## cubic spinel cadmium indium oxide
DFT-r2SCAN results
remark: doubtful
orientationally averaged effective hole mass (harmonic average): 3.362 m₀

## GePt2Si (No. 31)
SevenNet-l3i5 (machine-learned potential) results
mean atomic volume: 16.2 Å³/atom

## CuGeO2 (No. 8)
vdW-DF-cx results
net magnetization: 0.00 Bohr magnetons per atom

## AsCdClZn (No. 187)
HSEsol results
theoretical band gap: 0.00 eV

## tungsten diarsenide (No. 12)
DFT-r2SCAN results
electronic DOS in a window of about ±0.2 eV centered on the Fermi energy: 0.373 states/eV per atom

## MoPt9 (P-6m2)
DFT-r2SCAN results
mean atomic volume: 15.4 Å³/atom

## moly disulfide, 2D sheet, on the lattice of TaS2
DFT-PBE results
electronic DOS in a window of about ±0.2 eV centered on the Fermi energy: 0.437 states/eV per atom

## Ga5P4Sb (No. 44)
PET-MAD-S 1.6 (machine-learned potential) results
mean atomic volume: 21.7 Å³/atom

## CdMg3O6Zn2 (No. 8), +2% biaxial strain in the (001) plane
LAK results
remark: doubtful
orientationally averaged effective hole mass (harmonic average): 1.113 m₀

## Ga3InO6 (No. 146)
SevenNet-l3i5 (machine-learned potential) results
mean atomic volume: 10.8 Å³/atom

## WMo (R-3m), at 6 GPa
DFT-PBE results
electronic DOS in a window of about ±0.2 eV centered on the Fermi energy: 0.762 states/eV per atom
⟨vF⟩: 6.796 10⁵ m/s

## HfN3NbZr (No. 107)
MACE-MPA-0 (machine-learned potential) results
formation enthalpy: -1.53 eV per atom

## Hf3ZrO8 (Amm2), +1% uniaxial strain along [001]
DFT-PBEsol results
energy relative to the unstrained structure: 0.904 meV atom⁻¹
applied uniaxial stress (σ > 0 for tension): 3.018 GPa

## AlN, sheet
PBEsol+D3(BJ) results
VBM depth below vacuum: 5.42 eV

## FeNi6Pt (No. 25)
PET-OMat-S (machine-learned potential) results
K0: 190 GPa

## Si3Sn (No. 42), -0.75% biaxial strain in the (010) plane
DFT-PBE results
remark: without LO-TO splitting
maximum zone-center phonon frequency (no LO-TO splitting): 471 cm⁻¹

## TaTiW6 (No. 47), -0.8% biaxial strain in the (001) plane
DFT-r2SCAN results
d_max from W to its first coordination shell: 2.773 angstrom
out-of-plane strain ε⊥ for the (001) orientation: 0.775 %

## Ba2O6TiZr (No. 123), +1.6% uniaxial strain along [001]
DFT-PBEsol results
theoretical minimum direct band gap: 1.994 eV

## BiI6InK2 (No. 225)
revPBE results
remark: doubtful: it includes the strain energy of another functional's geometry
formation enthalpy: -0.98 eV per atom

## S8Sn3Zr, 2D sheet
WC results
orientationally averaged effective hole mass (harmonic average): 0.349 m₀

## AlAs5Ga4 (No. 44)
SevenNet-0 (machine-learned potential) results
frequency of the lowest Γ-point optical mode (negative values denote imaginary frequencies): 60.96 cm⁻¹

## I2In2P2Zn (No. 160)
rev-vdW-DF2 results
electronic DOS in a window of about ±0.4 eV centered on the Fermi energy: 0.341 states/eV per atom

## Ni2Ta (No. 139)
DFT-PBEsol results
remark: doubtful: it includes the strain energy of another functional's geometry
formation enthalpy: -0.34 eV per atom

## Cu2NiRh2 (No. 71)
DFT-PBEsol results
formation enthalpy: 0.07 eV per atom

## AlGaInP3 (No. 44), +2% biaxial strain in the (001) plane
DFT-PBE results
theoretical minimum direct band gap: 1.256 eV

## MoTe2, sheet, +1% uniaxial strain in its plane, at right angles to a shortest lattice vector
DFT-PBEsol results
remark: doubtful
electronic DOS in a window of about ±0.2 eV centered on the Fermi energy: 0.227 states/eV per atom

## As2Ga3Sb (No. 156)
DFT-PBE results
remark: doubtful: it includes the strain energy of another functional's geometry
formation enthalpy: -0.25 eV per atom

## CuIn (No. 74)
DFT-r2SCAN results
cell parameter a: 2.929 angstrom
length of lattice vector b: 4.390 angstrom
c: 11.01 angstrom
mass density: 8.368 g/cc
avg. NN distance rNN: 2.614 angstrom
shortest distance between copper and a neighbouring atom: 2.531 angstrom

## Cu4Mg4S5Se3 (No. 160)
DFT-PBE results
theoretical band gap: 0.00 eV

## tetragonal SrSnO3 (I4/mcm), +0.75% uniaxial strain along [001]
PET-OMat-S (machine-learned potential) results
mean atomic volume: 13.8 Å³/atom
expt.: unstrained SrSnO3 (Pnma): volume = 13.07 Å³/atom (diffraction)

## Cs2F6Pd (No. 225), -1% uniaxial strain along [111]
PET-OMAD-S (machine-learned potential) results
mean atomic volume: 20.0 Å³/atom
expt.: unstrained Cs2F6Pd (Fm-3m): volume = 20.25 Å³/atom (diffraction)

## Ag2CoPb (No. 225)
DFT-PBEsol results
remark: not the ground state
net magnetization: 0.42 Bohr magnetons per atom